With MACE-MPA-0 (machine-learned potential), we obtain for Mg7 Tl1 in P-6m2 a cell volume per atom of 23.1 Å3/atom.

Calculations on PaAsSe in P4/nmm with DFT-PBEsol yield an electronic DOS in a window of about ±0.2 eV centered on the Fermi energy of 1.472 states/eV per atom, a VRH shear modulus G of 53.15 GPa, a modulus of elasticity (Hill average) of 136.8 GPa, an elastic constant C11 of 173.2 GPa, an elastic constant C12 of 99.61 GPa and an elastic constant C13 of 65.66 GPa.

Calculations on Fe1 Ga2 Ir3 in P4/mmm (under biaxial strain of +2% in the (110) plane) with DFT-PBEsol (remark: doubtful) yield an energy relative to the unstrained structure of 12.29 meV atom⁻¹.

With MACE-MPA-0 (machine-learned potential), we obtain for Ag1 Cu1 O4 Pd1 in Imma (under biaxial strain of +0.5% in the (001) plane) an energy relative to the unstrained structure of 0.178 meV atom⁻¹ and an average in-plane stress (σxx + σyy)/2 (tensile > 0) of 0.459 GPa.

With DFT-HSE06, we obtain for Hg2 Mg1 Te6 Zn3 in C2 (under biaxial strain of +0.8% in the (001) plane) a maximum distance from Hg to its first-shell neighbors of 2.841 Å and an out-of-plane strain normal to (001) of -0.968 %.

With DFT-PBEsol, we obtain for Ru8Sn in I4/mmm an electronic DOS in a window of about ±0.2 eV centered on the Fermi energy of 0.852 states/eV per atom.

With PET-MAD-S 1.6 (machine-learned potential), we obtain for Mg6RhPt5 in Cmmm (-4.5% uniaxial strain along [010], other dimensions held) an energy relative to the unstrained structure of 20.67 meV atom⁻¹ and an axial stress under uniaxial loading (tensile positive) of -10.24 GPa.

Calculations on MnNi2Al3 in P4/mmm with DFT-HSE06 (remark: not the ground state) yield a computed energy band gap of 0.00 eV.

With DFT-r2SCAN, we obtain for Ag1 Te2 Zn1 in Aem2 (remark: doubtful: it includes the strain energy of another functional's geometry) a formation energy from the elements of -0.23 eV per atom.

Calculations on Cu2 Si1 Te3 in Imm2 (at p = 2 GPa) with PET-OMat-S (machine-learned potential) yield a cell volume per atom of 25.7 Å3/atom.

As measured, unstrained SnO2 (rutile, P42/mnm) has a band gap of 3.7 eV (0 K). Calculations on SnO2 in I4/m (on the lattice of PbO2) with MVS yield a computed smallest direct gap of 1.778 eV.

Calculations on Co8 Mo1 Nb2 Ta1 in P3m1 (at p = 2.5 GPa) with DFT-PBEsol yield a cell volume per atom of 12.0 Å3/atom.

Calculations on Y6As2SbBi3 in C2/m (-3% uniaxial strain along [100]) with MS1 yield an electronic DOS in a window of about ±0.4 eV centered on the Fermi energy of 0.148 states/eV per atom.

With DFT-r2SCAN, we obtain for Ba3 Ca1 O9 Sn2 in P-3m1 an a-axis length of 5.970 Å, a cell length c of 7.421 Å, a volumetric mass density of 6.042 g/cm3, a mean nearest-neighbour (NN) spacing of 2.247 Å, a minimum first-shell distance around Ba of 2.974 Å and a maximum distance from Ba to its first-shell neighbors of 3.061 Å.

Calculations on Co1 Fe1 Ga2 Ir2 Mn2 in P-4m2 with PBEsol+SOC yield a net magnetic moment μ of 0.89 μ_B/atom.

With rev-vdW-DF2, we obtain for CoBr3 (cobalt(III) bromide) in C2/m a cell volume per atom of 24.0 Å3/atom.

With DFT-r2SCAN, we obtain for Ge1 N8 Si2 Ti3 in Cm (at p = 10 GPa) a conduction-band effective mass of 0.97 mₑ.

With sX-LDA, we obtain for tetragonal yttrium oxychloride in P4/nmm a computed energy band gap of 6.05 eV.

Calculations on Co1 Ni3 Si4 Ti4 in Pm with DFT-PBEsol yield a cell volume per atom of 12.8 Å3/atom.

With DFT-r2SCAN, we obtain for LiAlZr2O6 in Pmm2 a conduction-band effective mass of 0.57 mₑ.

With DFT-HSE06, we obtain for ZnZr4In5 in P4/mmm an electronic DOS in a window of about ±0.2 eV centered on the Fermi energy of 0.471 states/eV per atom.

With DFT-PBEsol, we obtain for Sc4TeS2 in Cmcm (+0.5% biaxial strain in the (010) plane) a cell volume per atom of 19.8 Å3/atom.

With DFT-PBEsol, we obtain for Cu1 O4 Y2 in I4/mmm (constrained to the Ce2CuO4 lattice) a computed energy band gap of 0.00 eV.

With DFT-HSE06, we obtain for Bi2 Hg1 O4 in C2/m a formation energy from the elements of -0.84 eV per atom.

With N12-SX, we obtain for HP1-silicon disulfide (+3.6% [010]/[100] shear strain) a computed smallest direct gap of 4.568 eV and a mh* (harmonic average over directions) of 1.614 mₑ.

With DFT-r2SCAN, we obtain for Ag1 Fe4 Mn1 Se8 in F-43m (remark: not the ground state) an electronic DOS in a window of about ±0.4 eV centered on the Fermi energy of 0.732 states/eV per atom, a spin polarization near the Fermi level of 3.90 % and a largest atomic spin magnetic moment of 4.207 Bohr magnetons.

With PET-OMat-S (machine-learned potential), we obtain for VPt2Se3Te3 in Cm (remark: doubtful: it includes the strain energy of another functional's geometry) a formation energy from the elements of -0.35 eV per atom.

Calculations on Ag1 K5 O2 Pt1 in P4/mmm with MACE-MPA-0 (machine-learned potential) yield a softest optical mode frequency at q = 0 (negative if unstable) of 38.46 cm-1.

When TaVO5 (Pnma) is measured, the volume is 16.19 Å³/atom (diffraction). With DFT-PBEsol, we obtain for TaVO5 in Pmc21 a cell volume per atom of 15.4 Å3/atom.

Calculations on Cs2 F2 I4 Pb1 in I4/mmm with r2SCANh yield a computed smallest direct gap of 1.263 eV.

Calculations on F5 Pd1 Sr1 in Immm with DFT-r2SCAN yield a computed energy band gap of 0.00 eV.

Calculations on Al1 Co3 Ti2 in P4/mmm with PET-OMat-S (machine-learned potential) yield a formation energy from the elements of -0.49 eV per atom.